At the rVV10 level, PbSi3C2Ge2 [P3m1] shows a formation energy per atom of 0.24 eV per atom.

According to r2SCAN, SrLuCuS3 [Cmcm] (-1.5% biaxial strain in the (001) plane) has a mean atomic volume of 20.6 A^3/atom. As measured, unstrained SrLuCuS3 (Cmcm) has a volume of 21.15 Å³/atom (298 K, diffraction).

According to SCAN, BAlAsSb [Pmm2] (+1.5% uniaxial strain along [010]) has a mean density of states in a window of roughly ±0.2 eV centred on E$_F$ of 0.040 states/eV per atom.

At the LDA level, AlCo$_2$Ti [No. 123] shows a total magnetic moment per atom of 0.02 μB per atom. Experimentally, AlCo2Ti (Fm-3m) has a saturation moment per atom of 0.177 μB (at 4.2 or 5 K).

According to PBE, Al$_4$P$_2$AsSb [No. 111] has a stiffness matrix element C13 of 49.80 GPa, a stiffness matrix element C33 of 104.6 GPa, a stiffness matrix element C44 of 49.87 GPa, an isotropic Poisson ratio (VRH) of 0.258, a Vickers hardness (empirical model) of 5.948 GPa and a polycrystalline longitudinal elastic wave velocity v$_l$ of 6.128 km s⁻¹.

At the PBEsol level, VScSi$_2$S$_2$ [No. 99] shows a mean density of states in a window of roughly ±0.2 eV centred on E$_F$ of 0.475 states/eV per atom.

According to LDA, AlGa$_5$As$_6$ [No. 8] (under uniaxial strain of +1.6% in the [001] direction) (remark: doubtful: the gap is so narrow that the bands may be inverted) has a m$_e$* of 0.02 m_e.

According to SevenNet-0 (machine-learned potential), AlNbO4 [P-4m2] has a softest optical mode frequency at q = 0 (negative if unstable) of -92.01 cm-1.

According to PBEsol, a sheet of GeBi$_2$Se$_2$Te$_2$ has a unit-cell edge length a of 4.135 Å, a nearest-neighbor distance averaged over all atoms of 2.893 Å and a thickness between the outermost atoms of 10.80 Å.

At the PBEsol level, NiCoHfSi$_2$ [No. 119] (+1.2% shear deformation between [001] and [110]) shows a nearest-neighbor distance averaged over all atoms of 2.350 Å, a shortest Si nearest-neighbour distance of 2.229 Å and a maximum distance from Si to its first-shell neighbors of 2.296 Å.

According to PBEsol, GeSi$_3$ [No. 160] has a unit-cell edge length a of 3.880 Å, a unit-cell parameter c of 19.00 Å, a mass density of 3.155 g/cc, a nearest-neighbor distance averaged over all atoms of 2.363 Å, a shortest Si nearest-neighbour distance of 2.350 Å and a maximum distance from Si to its first-shell neighbors of 2.401 Å.

According to PET-MAD-S 1.6 (machine-learned potential), Hg$_2$SSe [No. 186] has a mean atomic volume of 27.9 A^3/atom.

According to revPBE, AlRu$_2$Nb [No. 123] (+4.5% shear deformation between [110] and [001]) (remark: without LO-TO splitting) has a highest phonon wavenumber at q = 0 (without LO–TO splitting) of 368 cm-1.

At the LDA level, Na$_4$Cl$_3$Br [No. 47] shows a mass density of 2.845 g/cc, a nearest-neighbor distance averaged over all atoms of 2.827 Å, a unit-cell edge length a of 3.447 Å, a unit-cell parameter b of 5.162 Å, a unit-cell parameter c of 9.125 Å and a mean distance between the Na site and its first-shell neighbors of 3.108 Å.

According to AM05, Zr$_3$HfO$_8$ [No. 115] has a m$_e$* of 0.82 m_e.

According to LDA, RbCdSb [P4/nmm] (+2.4% biaxial strain in the (001) plane, other dimensions held) has an avg. in-plane stress (+ = tension) of 1.485 GPa.

According to MACE-MPA-0 (machine-learned potential), MnBaSb$_2$ [No. 139] (under uniaxial strain of +0.75% in the [110] direction) has an energy difference ΔE with respect to the unstrained lattice of 0.272 meV per atom and a longitudinal stress in uniaxial tension (+) or compression (−) of 0.376 GPa.

According to PBEsol, Zr3GeSi2N8 [Pm] has a ⟨d$_{NN}$⟩ (Zr site, 4-fold coordination) of 2.051 Å.

According to HSE06@PBE, a sheet of GeTe has a theoretical bandgap energy of 1.16 eV.

According to PBE, TiSiC$_2$ [No. 8] (ε$_{biax}$ = -1.6% in the (001) plane) has a unit-cell edge length a of 36.27 Å, a unit-cell parameter b of 3.158 Å, a unit-cell parameter c of 5.677 Å, a mass density of 3.578 g/cc, a nearest-neighbor distance averaged over all atoms of 1.918 Å and a shortest C nearest-neighbour distance of 1.846 Å.

At the MACE-MPA-0 (machine-learned potential) level, InCu$_3$ [No. 221] (keeping the Ag$_3$In lattice) (remark: without LO-TO splitting) shows a highest phonon wavenumber at q = 0 (without LO–TO splitting) of 90 cm-1.

At the MACE-MPA-0 (machine-learned potential) level, Ti$_3$HfN$_4$ [No. 65] shows a formation energy per atom of -1.77 eV per atom.

According to SevenNet-0+D3(BJ) (machine-learned potential), Pb2SnTiO6 [P21/c] has a mean atomic volume of 13.0 A^3/atom.

According to PET-OMat-S (machine-learned potential), Pb$_2$NCl [No. 115] has a softest optical mode frequency at q = 0 (negative if unstable) of -52.07 cm-1.

At the MACE-MPA-0 (machine-learned potential) level, NbLaO$_4$ [No. 115] shows a mean atomic volume of 12.8 A^3/atom. Experiment gives NbLaO4 (C2/c) a volume of 13.85 Å³/atom (diffraction).

At the LDA level, RbPbI2Br [P4/mmm] (at 3 GPa) shows a hole effective mass m$_h$* harmonically averaged over directions of 0.084 m_e.

At the LDA level, a sheet of SnHfZr$_2$Te$_8$ (+1.6% equibiaxial in-plane strain) shows a theoretical bandgap energy of 0.00 eV.

According to LDA, Mo$_4$S$_3$ [No. 166] has a formation energy per atom of -0.24 eV per atom.

At the r2SCAN level, Pt2Si [P-62m] (+3.6% uniaxial strain along [0001], other dimensions held) shows a nearest-neighbor distance averaged over all atoms of 2.401 Å, a shortest Pt nearest-neighbour distance of 2.362 Å and a maximum distance from Pt to its first-shell neighbors of 2.914 Å.

According to LDA, InAl$_3$ [No. 139] (remark: without LO-TO splitting) has a highest phonon wavenumber at q = 0 (without LO–TO splitting) of 250 cm-1.

At the PBEsol level, CdMgTe$_2$ [No. 160] (ε$_{biax}$ = +1.5% in the (0001) plane) shows a hole effective mass m$_h$* harmonically averaged over directions of 0.282 m_e, an energy difference ΔE with respect to the unstrained lattice of 2.993 meV per atom and an avg. in-plane stress (+ = tension) of 0.993 GPa.

According to PBEsol, ZrS$_2$ [No. 137] has a unit-cell edge length a of 4.368 Å, a unit-cell parameter c of 6.295 Å, a mass density of 4.296 g/cc, a nearest-neighbor distance averaged over all atoms of 2.538 Å and a shortest Zr–X distance (X any atom) of 2.538 Å. Experiment gives ZrS2 (P-3m1) a density of 3.82 g/cm³ (pycnometry).